Simulation summary

[rSCAN] ScSbTe in P4/nmm, on the lattice of ScSbSe: average DOS within approximately ±0.2 eV of the Fermi level = 0.359 states/eV per atom
[DFT (LDA)] K2ScF5 in P4/mmm: enthalpy of formation = -3.55 eV per atom
[DFT-r2SCAN] NaO3 in P2_1: length of lattice vector a = 4.346 angstrom, unit-cell edge length c = 6.130 angstrom, density = 2.271 g cm⁻³, mean distance to the closest neighbouring atom = 1.598 angstrom, cell angle beta (conventional cell) = 107.7 deg
[MACE-MPA-0 (machine-learned potential)] ordered LaInSi0.5Ge1.5 in P3m1: polycrystalline shear modulus in the Voigt-Reuss-Hill approximation = 19.45 GPa, Hill-averaged Young's modulus = 52.51 GPa, highest zone-center phonon frequency of the computed cell = 195.1 cm⁻¹, ΔH_mix relative to LaInSi2 (P-3m1) and LaInGe2 (P-3m1) = -1.105 meV atom⁻¹, Poisson's ratio (Hill) = 0.350, longitudinal wave velocity of the polycrystalline aggregate = 3.666 km s⁻¹
[DFT-r2SCAN] PbSnSeS in Pmm2, +3% biaxial strain in the (100) plane, other dimensions held (remark: without LO-TO splitting): highest phonon wavenumber at q = 0 (without LO–TO splitting) = 211 cm⁻¹
[DFT-HSE06] ilmenite ZnSnO3: calculated electronic band gap = 3.42 eV [experiment: optical gap = 3.7 eV (at an unstated temperature, by optical absorption)]
[TPSS] Sr2AuAs in R-3m: average volume per atom = 32.5 Å3/atom
[DFT-r2SCAN] TiNb2CN2 in P3m1 (remark: without LO-TO splitting): highest phonon wavenumber at q = 0 (without LO–TO splitting) = 636 cm⁻¹
[DFT-HSE06] ordered Cd0.5Hg0.5O in P6_3/mmc: calculated electronic band gap = 1.99 eV
[DFT (LDA)] ordered Na0.5Li0.5AlO2 in R-3m, 1 + 1 superlattice: average volume per atom = 8.5 Å3/atom
[DFT-PBEsol] Ba2Bi3 in Immm: frequency of the lowest Γ-point optical mode (negative values denote imaginary frequencies) = 36.57 cm⁻¹
[DFT-HSE06] Al2PtPd in P4/mmm, on the lattice of Mg2PtPd: average DOS within approximately ±0.2 eV of the Fermi level = 0.301 states/eV per atom, average Fermi velocity = 10.23 10⁵ m/s